Formula; Space group; System; Theory; Result; expt.
WNbS2Se2; P3m1; Fe_W center, 1 in every 4 substituted; PBE+D3(BJ); "unit-cell parameter a 3.287 angstrom; unit-cell edge length c 12.19 angstrom; ⟨d⟩ from the doped site to its 6 NNs 2.411 angstrom; ΔV_atom/V_atom -1.050 %"; -
Ti3InN4; Pm-3m; S substituting for N (next to 6 Ti), 1 in 16; GGA-PBEsol; "unit-cell parameter a 4.389 angstrom; ⟨d⟩ from the doped site to its 6 NNs 2.434 angstrom; ΔV_atom/V_atom 3.597 %"; -
W3TaGeSi7; Cm; -; r²SCAN; "unit-cell parameter a 8.565 angstrom; cell parameter along the b axis 3.234 angstrom; unit-cell edge length c 12.56 angstrom; β angle of the conventional unit cell 106.9 degrees"; -
AlSc2N3; Immm; -; GGA-PBE; "unit-cell parameter a 3.085 angstrom; cell parameter along the b axis 4.466 angstrom; unit-cell edge length c 9.237 angstrom"; -
Fe2Hf; Fd-3m; -; GGA-PBEsol; unit-cell parameter a 6.886 angstrom; a = 7.028 Å (C15, 298 K)
Zn2MgO3; Cmc21; N_O center (next to 2 Mg and 2 Zn), dopant: N, 16.7%; GGA-PBEsol; "unit-cell parameter a 9.914 angstrom; cell parameter along the b axis 5.607 angstrom; unit-cell edge length c 5.165 angstrom; ⟨d⟩ from the doped site to its 4 NNs 1.995 angstrom; ΔV_atom/V_atom 0.904 %"; -
ordered Sn0.25Ge0.375Si0.375; P1; Sb_Sn center (next to 3 Si and 1 Sn), 1 in every 8 substituted; GGA-PBE; "unit-cell parameter a 4.169 angstrom; cell parameter along the b axis 7.194 angstrom; unit-cell edge length c 7.209 angstrom; ⟨d⟩ from the doped site to its 4 NNs 2.682 angstrom; ΔV_atom/V_atom 0.592 %"; -
LiYS2; R-3m; -; GGA-PBEsol; "unit-cell parameter a 3.862 angstrom; unit-cell edge length c 18.21 angstrom; ρ 3.389 g/cm3; avg. NN distance r_NN 2.692 angstrom; shortest interatomic distance 2.687 angstrom"; a = 3.898, c = 18.56 Å